Simulation summary

BEEF-vdW, with its ensemble's spread predicts that orthorhombic Bi$_2$S$_3$ has an energy of formation of -0.4 eV/atom. Measurements on it find a formation enthalpy of -143 kJ/mol (298 K). PET-OMATPES (a learned potential that was trained on r2SCAN), at its own relaxed structure and not DFT's predicts that Heusler Pd$_2$ZrAl has a volume of 17 Å³/atom. r2SCAN with spin-orbit coupling, by independent particles and with the shift to HSE06's gap, at 589 nm gives B1 KI (based on the r²SCAN-rVV10 crystal structure) a refractive index of 1.76 and a birefringence of 0.000. When it is measured, the refractive index is 1.7184 (cubic, at 405 nm). DFT-r2SCAN predicts that Ni3Ti-type TiPd$_3$ has a volume of 15 Å³/atom. When TiPd3 (Pm-3m) is measured, the volume is 13.94 Å³/atom (diffraction). r2SCAN0 predicts that YNiSi3 in Cmmm has a lattice constant a of 3.902 Å, a lattice constant b of 20.838 Å and a lattice constant c of 3.935 Å. Experiment gives it a = 3.93, b = 21.021, c = 3.96 Å (single crystal, single-crystal X-ray diffraction, on the paper's own axes). DFT-HSE06 gives YSi$_2$ (yttrium silicide) in P6/mmm, hexagonal an energy of formation of -0.5 eV/atom. AM05 predicts that rocksalt NiO has a lattice constant a of 4.117 Å. Measurements on it find a = 4.17 Å (rock salt). BEEF-vdW gives rock-salt NaCl in Fm-3m an energy of formation of -2.0 eV/atom. In experiments on it, the formation enthalpy is -411 kJ/mol, or -2.13 eV/atom (298 K, bomb calorimetry). DFT-PBEsol predicts that full-Heusler Ru$_2$VGe has a spin moment of V of 0.85 μB. optB88-vdW gives Cu3Au-type PtCu$_3$ a volume of 13 Å³/atom. HSE06+D3 gives the Ce-Co-In compound CeCoIn$_5$ in P4/mmm, tetragonal an energy of formation of -0.4 eV/atom. PBE+D3 predicts that D88 Zr$_5$Si$_3$ has a volume of 19 Å³/atom. In experiments on Zr5Si3 (P63/mcm), the volume is 18.71 Å³/atom (diffraction). SCAN predicts that MnPS3 in C2/m has a volume of 21 Å³/atom. optB86b-vdW predicts that AlB2-type ZrB$_2$ has an energy of formation of -1.1 eV/atom. In experiments on it, the formation enthalpy is -326.6 kJ/mol (hexagonal, 298 K). an optimally tuned hybrid with spin-orbit coupling predicts that AsI3 in R-3 (on the r2SCAN+rVV10 structure) has a calculated least direct gap of 3.02 eV. DFT-r2SCAN gives C15 CaAl2 in Fd-3m a cohesive energy of 3.45 eV per atom.